| formula | symmetry | theory | atomic volume [Å3/atom] | experiment |
|---|---|---|---|---|
| Ta3N2 | P63/mcm | r2SCAN | 13 | - |
| Cs3Li3TeSe2 | Pmmn | HSEsol | 30 | - |
| monoclinic ThMn2P2 | P21/m | r2SCAN | 16 | - |
| trigonal KMgAlH6 | P312 | HSE06 | 13 | - |
| MgV2H7 | R-3m | PBE | 6 | - |
| C15 TaV2 | Fd-3m | r2SCAN | 15 | volume = 15.29 Å³/atom (diffraction) |
| Be2AlB2 | I4/mmm | r2SCAN | 8 | - |
| orthorhombic SrMnHf2O6 | Pmc21 | r²SCAN+U | 13 | - |
| orthorhombic Ta5SnSi2 | Fmmm | r2SCAN | 17 | - |
| Cs5Cu4O9 | Immm | r2SCAN | 23 | - |
| orthorhombic CaSnO2(OH)2 | Fdd2 | r²SCAN+rVV10 | 10 | - |
| cubic ScCoH6 | F-43m | PBEsol | 7 | - |
| orthorhombic UFeSi | Pnma | r2SCAN | 17 | volume = 16.23 Å³/atom (diffraction) |
| CaCrSiO5 | C2/c | r²SCAN+U | 11 | - |
| orthorhombic NiFe2Se3 | Pmmn | PBEsol | 18 | - |
| orthorhombic Na2CrCl4 | Pbam | PBE | 23 | Na2CrCl4 (P21/c): volume = 22.69 Å³/atom (diffraction) |
| orthorhombic ZnSeO3·H2O | Ama2 | r²SCAN+D4 | 11 | - |
| YHfF7 | Cmcm | r2SCAN | 15 | - |
| cubic BaSrYTaO6 | F-43m | r2SCAN | 15 | - |
| orthorhombic LuSnGe | Cmcm | r2SCAN | 22 | - |
| K2MnCl4 | Cmce | r²SCAN+U+rVV10 | 27 | - |
| BaZrO3 | P63/mmc | r2SCAN | 15 | BaZrO3 (Pm-3m): volume = 14.73 Å³/atom (diffraction) |
| orthorhombic LiRhSi | Pnma | r2SCAN | 15 | - |
| HfMn6Ir6 | Cmmm | r2SCAN | 14 | - |